According to PET-MAD-S 1.6 (machine-learned potential), Cs$_4$ZnCl$_6$ (#229) (external pressure of 3 GPa) has a mean atomic volume of 35.5 Å³/atom. According to PET-OMat-S (machine-learned potential), B2 TiFe (remark: without LO-TO splitting) has a highest-frequency Γ mode without LO–TO splitting of 235 cm-1. At the r²SCAN level, Zr$_4$In$_2$BO (#164) shows a formation energy of -1.01 eV/atom. At the r²SCAN level, MgCd$_2$ (#12) (+2% biaxial strain parallel to (001)) shows a density of states within about 0.2 eV of the Fermi energy of 0.277 states/eV per atom. At the HSE06@PBE level, ordered Zn$_{0.5}$Hg$_{0.5}$I$_2$ (#115) (+2.4% biaxial strain parallel to (001)) shows a calculated smallest direct gap of 2.400 eV. According to PET-OMAD-S (machine-learned potential), Na$_6$SiWO$_8$ (#3) (-0.5% biaxial strain parallel to (100)) has a mean atomic volume of 11.7 Å³/atom. According to r²SCAN, TaWSe$_4$ (#187) (remark: doubtful: it includes the strain energy of another functional's geometry) has a formation energy of -0.73 eV/atom. At the PET-OMAD-S (machine-learned potential) level, Y$_2$CH$_2$ (#119) (remark: doubtful: the cell is unstable against strain in DFT) shows a second-order elastic constant C$_{11}$ of 70.70 GPa, a second-order elastic constant C$_{12}$ of 23.12 GPa, a second-order elastic constant C$_{13}$ of 35.18 GPa, a second-order elastic constant C$_{33}$ of 93.26 GPa and a second-order elastic constant C$_{44}$ of -6.10 GPa. At the GGA-PBEsol level, Ca2ZnN2 (I4/mmm) (on the lattice of Sr2ZnN2) (remark: doubtful) shows a static dielectric constant of 44.3. At the PBE+D3(BJ) level, Mg$_6$O$_4$SeS (#164) shows a density of states within about 0.4 eV of the Fermi energy of 0.044 states/eV per atom. According to MACE-MPA-0 (machine-learned potential), LuTmIn2 (Fm-3m) has a formation energy of -0.42 eV/atom. At the PET-OMat-S (machine-learned potential) level, PdP2 (C2/c) (+1.5% biaxial strain in the (001) plane, other dimensions held) (remark: without LO-TO splitting) shows a highest-frequency Γ mode without LO–TO splitting of 425 cm-1. According to WC, ordered W$_{0.5}$Mo$_{0.5}$O$_3$ (#11) (+1% biaxial strain parallel to (001)) has an effective mass of electrons of 0.58 m_0. According to GGA-PBEsol, Li2PbSnTe4 (I-4) has a formation energy of -0.41 eV/atom. At the GGA-PBE level, MnCoB2 (Pmn21) shows a density of states within about 0.2 eV of the Fermi energy of 0.510 states/eV per atom, a degree of spin polarisation around E$_F$ of -45.65 % and a largest atomic spin magnetic moment of 1.777 Bohr magnetons. According to r²SCAN, Pb2Cd2SnTe5 (R3m) (+1.5% biaxial strain in the (0001) plane) has an E$_{strained}$ − E$_{unstrained}$ of 2.897 meV atom⁻¹ and a mean in-plane stress (negative in compression) of 1.030 GPa. At the GGA-PBEsol level, TiTaNb5N7 (I4mm) (+3.6% shear strain between [001] and [100]) shows a calculated electronic band gap of 0.00 eV. At the GGA-PBE level, Zn$_3$SeTe$_2$ (#119) shows an effective mass of electrons of 0.08 m_0. At the HSE06@PBE level, strontium chloride (#136) (at the lattice parameters of CaCl$_2$) shows a calculated electronic band gap of 7.07 eV. When unstrained SrCl2 (Fm-3m) is measured, the band gap is 7.5 eV (Cl K and L2). At the GGA-PBE level, Be (P63/mmc) shows a density of states within about 0.2 eV of the Fermi energy of 0.068 states/eV per atom and an energy relative to bcc of -103.0 meV atom⁻¹. At the r²SCAN level, TiSi3O8 (P3) (at 1.5 GPa) shows a directional harmonic mean hole mass ⟨1/m$_h$*⟩⁻¹ of 1.928 m_0. According to GGA-PBEsol, CaCuOS (#47) has an average v$_F$ of 5.789 10⁵ m/s. At the GGA-PBEsol level, TiO2-II (Pbcn) shows a lowest zone-centre optic mode frequency (negative when imaginary) of 147.0 cm-1, an average electronic part of the relative permittivity of 7.511 and a long-wavelength refractive index n$_∞$ averaged over polarisation directions of 2.741. In experiments on TiO2 (anatase, I41/amd), the refractive index is 2.52 (powder, pigment). In experiments on TiO2 (rutile, P42/mnm), the electronic permittivity is 7.37 (weighted mean over directions). According to PBE+U, CsRb3Cr2F12 (P-4m2) has an a-axis length of 6.319 angstrom and a unit cell dimension c of 8.702 angstrom. At the rev-vdW-DF2 level, SnHgS2 (P4mm) shows a ρ$_{calc}$ of 6.397 g/cc, a mean nearest-neighbour (NN) spacing of 2.639 angstrom, an a-axis length of 5.113 angstrom, a unit cell dimension c of 3.807 angstrom and a mean bond length between the Hg site and its 4 nearest neighbours of 2.561 angstrom. At the GGA-PBE level, Hf2SnSiO8 (I-4m2) (-2.4% uniaxial strain along [110]) shows an effective mass of electrons of 0.54 m_0. At the PBE+U level, Sb2MnO5 (Cmc21) shows a formation energy of -1.69 eV/atom. According to PET-OMat-S (machine-learned potential), Na2FeO4 (Cmcm) (-2.4% biaxial strain in the (001) plane) has a lowest zone-centre optic mode frequency (negative when imaginary) of 37.41 cm-1. According to GGA-PBEsol, a nanosheet of VSn$_3$S$_8$ (remark: doubtful) has a calculated electronic band gap of 0.00 eV. At the r²SCAN level, Ca$_2$Sc$_2$CAs$_2$ (#187) (+2.4% [0001] uniaxial strain) shows an E$_{strained}$ − E$_{unstrained}$ of 4.774 meV atom⁻¹ and a uniaxial stress (tension positive) of 2.643 GPa. At the WC level, spinel cadmium chromium selenide (#227) shows a calculated electronic band gap of 0.31 eV. Experiment gives it an optical gap of 1.32 eV (spinel, 298 K, optical absorption edge). According to WC, 2H-germanium carbide (external pressure of 1.5 GPa) has a mean atomic volume of 12.0 Å³/atom.